Calculated properties

Q: What does r2SCAN+D3(BJ) give for TiBrCl2 in P1?
A: The magnetic moment is 0.25 μB/atom.

Task: estimate the WC result for TiCr3Al2 in P4/mmm.
Answer: magnetic moment 1.10 μB/atom

Task: estimate the LDA result for D019 Fe3Sn in P63/mmc, no. 194 (shear strain of +3.6% between the [11-20] and [0001] directions).
Answer: magnetic moment 1.84 μB/atom
In the lab, unstrained Fe3Sn (P63/mmc) shows a saturation moment per atom of 1.7 μB (single crystal, 2 K, SQUID magnetometry).

Q: What does LDA give for Ba2LaRuO6 in R-3 (-1% uniaxial strain along [0001]) (remark: not the ground state)?
A: The magnetic moment is 0.29 μB/atom.

Task: estimate the SOGGA result for TiCuZn in P4mm, no. 99 (lattice fixed to that of TiRhZn).
Answer: magnetic moment 0.10 μB/atom

Task: estimate the vdW-DF-cx result for TiFeCoSi in F-43m, no. 216.
Answer: magnetic moment 0.25 μB/atom
Measurements on TiFeCoSi (F-43m) find a saturation moment per atom of 0.3108 μB (magnetometry).

Q: What does r2SCAN give for CoPt3 in R-3m, no. 166?
A: The magnetic moment is 0.77 μB/atom.
Measurements on Co0.25Pt0.75 (Pm-3m) find a saturation moment per atom of 0.61 μB.

Task: estimate the SOGGA11 result for D022 VPt3 in I4/mmm, no. 139 (uniaxial ε_[110] = +1.5%, ε_⊥ = 0).
Answer: magnetic moment 0.00 μB/atom
Experiment gives unstrained VPt3 (I4/mmm) a saturation moment per atom of 0.025 μB (4.2 K, high-field magnetization to 150 kOe).

Task: estimate the r2SCAN+rVV10 result for D03 Fe3Ga in Fm-3m (+6.75% shear strain between [001] and [110]).
Answer: magnetic moment 1.89 μB/atom

Task: estimate the AK13 result for BaSrFeTaO6 in F-43m, no. 216 (remark: not the ground state).
Answer: magnetic moment 0.50 μB/atom

Q: What does HSE06 give for PbSc2RuO6 in R3, no. 146 ((0001) plane strained biaxially by +1%)?
A: The magnetic moment is 0.20 μB/atom.

Task: estimate the r2SCAN+D3(BJ) result for HfV2S3Se3 in P3m1, no. 156.
Answer: magnetic moment 0.23 μB/atom